Simulation summary

HLE17 gives gamma-glycine (C2H5NO2) (pressure: 4 GPa) a calculated electronic band gap of 5.6 eV. As measured, C2H5NO2 (P31) at ambient pressure has an optical gap of 4.86 eV (UV-vis transmission).